CdP4 (space group P21/c), (010) surface, 5.1 Å film by HSE (remark: doubtful: the cells may differ in a second way, such as a distortion that only some of them made, so their differences needn't come from the stated change) => theoretical min. direct gap 1.150 eV [measured: bulk CdP4 (P21/c): band gap = 0.91 eV]
indium monosulfide (space group P63/mmc) by HSE06@PBE => theoretical min. direct gap 1.526 eV [measured: InS (β, orthorhombic): smallest direct gap = 2.58 eV]
CuLuS2 (space group P3m1) by PBE+D3(BJ) => theoretical min. direct gap 1.884 eV
BiSrS2F (space group P4/nmm), 2D sheet, 1L by HSE06@PBE => theoretical min. direct gap 1.210 eV [measured: BiSrS2F (P4/nmm): optical gap = 1.07 eV (at an unstated temperature, by optical absorption, on a powder)]
GeSb2Se4 (space group R3m), 2D sheet, 1L by GGA-PBE (remark: doubtful: the gap is so narrow that the bands may be crossed or inverted) => theoretical min. direct gap 0.388 eV
CaSrSi (space group Pnma) by DFT-LDA => theoretical min. direct gap 0.315 eV
ordered Cs0.5K0.5F(110) surface (space group P4/mmm), 5.8 Å thick by PBE+D3 (remark: doubtful) => theoretical min. direct gap 5.108 eV
wurtzite silver bromide(11-20) surface, 8.7 Å thick by PBE0+D3(BJ) => theoretical min. direct gap 3.628 eV [measured: bulk AgBr (phase not stated): smallest direct gap = 4.44 eV (4.2 K, exciton peak plus binding energy, optical absorption)]
ZnMgSSe(11-20) surface (space group P3m1), 6.0 Å thick by PBE0@PBE => theoretical min. direct gap 4.490 eV
2H-tin disulfide (space group P-3m1) by HSEsol => theoretical min. direct gap 2.490 eV [measured: smallest direct gap = 2.88 eV (CdI2 type (C6), direct transition, optical absorption)]
Sb4SSe3Te2 (space group Cm), sheet, 1 layer by r2SCAN+rVV10 => theoretical min. direct gap 1.107 eV
body-centered tetragonal carbon(101) surface, H-passivated thin film, t = 10.8 Å by DFT-LDA => theoretical min. direct gap 3.030 eV [measured: bulk C (diamond, Fd-3m): smallest direct gap = 7.5 eV (approximate)]
antimony tribromide (space group R-3), 2D sheet, 4-layer slab by PBE0@PBE => theoretical min. direct gap 4.134 eV
wurtzite cadmium selenide by PBE+D4 => theoretical min. direct gap 0.592 eV [measured: band gap = 1.75 eV (hexagonal)]
Ga3As2Sb (space group Imm2), (100) surface, 8.3 Å film by PBE0@PBE => theoretical min. direct gap 2.316 eV
BiSeI (space group Pnma), (010) surface, 6.3 Å film by HSE => theoretical min. direct gap 1.979 eV [measured: BiSeI (Pnma): smallest direct gap = 1.39 eV (film, room-temperature photoluminescence peak)]
Sc2SeTe2 (space group P-6m2) by r²SCAN (remark: doubtful: the gap is so narrow that the bands may be crossed or inverted) => theoretical min. direct gap 0.980 eV
MoWS2Se2 (space group Pm), 2D sheet, 1L by rev-vdW-DF2 => theoretical min. direct gap 1.735 eV [measured: MoWS2Se2 (alloy, P63/mmc): optical gap = 1.74 eV (nanostructure, UV-Vis absorbance)]
boron nitride (space group Fmm2), 2D sheet, 5-layer slab by DFT-LDA => theoretical min. direct gap 4.262 eV [measured: BN (hexagonal (layered), P63/mmc): smallest direct gap = 6.42 eV (film, 300 K, photocurrent excitation spectroscopy)]
aluminum nitride by HSE => theoretical min. direct gap 5.343 eV [measured: band gap = 6.23 eV (wurtzite, direct)]
Mo2S3Se (space group Pm), sheet, 2 layers by HSE06@PBE => theoretical min. direct gap 1.693 eV
HgP4(010) surface (space group P21/c), 10.4 Å thick by PBE0@PBE => theoretical min. direct gap 1.749 eV
rock-salt AgCl (space group Fm-3m), (110) surface, 21.2 Å film by r2SCAN+rVV10 => theoretical min. direct gap 1.437 eV [measured: bulk AgCl (Fm-3m): smallest direct gap = 5.15 eV (single crystal, direct transition at zone centre)]
GeSb2SeTe3 (space group R3m), 2D sheet, 1L by rev-vdW-DF2 => theoretical min. direct gap 0.493 eV
magnesium metasilicate (space group C2/m) by LAK => theoretical min. direct gap 5.739 eV [measured: MgSiO3 (enstatite, Pbca): band gap = 8.8 eV (300 K, normal-incidence specular reflectance)]
ordered GeSe0.5S0.5 (space group Pmc21), 2D sheet, 1L by GLLB-SC => theoretical min. direct gap 2.267 eV [measured: bulk GeSe0.5S0.5 (alloy, Pnma): smallest direct gap = 1.38 eV (polarised absorption and photoreflectance)]
orthorhombic germanium selenide, 2D sheet, 3-layer slab by HSE06@PBE => theoretical min. direct gap 1.440 eV [measured: GeSe (Pnma): smallest direct gap = 1.52 eV (nanostructure, 4 layers, diffuse reflectance)]
Ga2AlPAs2 (space group Imm2), (010) surface, 6.0 Å film by HSE06@PBE => theoretical min. direct gap 1.389 eV
YScInN3 (space group Imm2) by GGA-PBEsol => theoretical min. direct gap 1.452 eV
BiSb (space group R3m), (11-20) surface, 8.8 Å film by HSE => theoretical min. direct gap 0.576 eV
wurtzite Si0.5Ge0.5(11-20) surface, H-passivated thin film, t = 11.9 Å by GGA-PBEsol => theoretical min. direct gap 1.389 eV
Ga3NAs2(11-20) surface (space group P3m1), 5.6 Å thick by DFT-LDA => theoretical min. direct gap 0.683 eV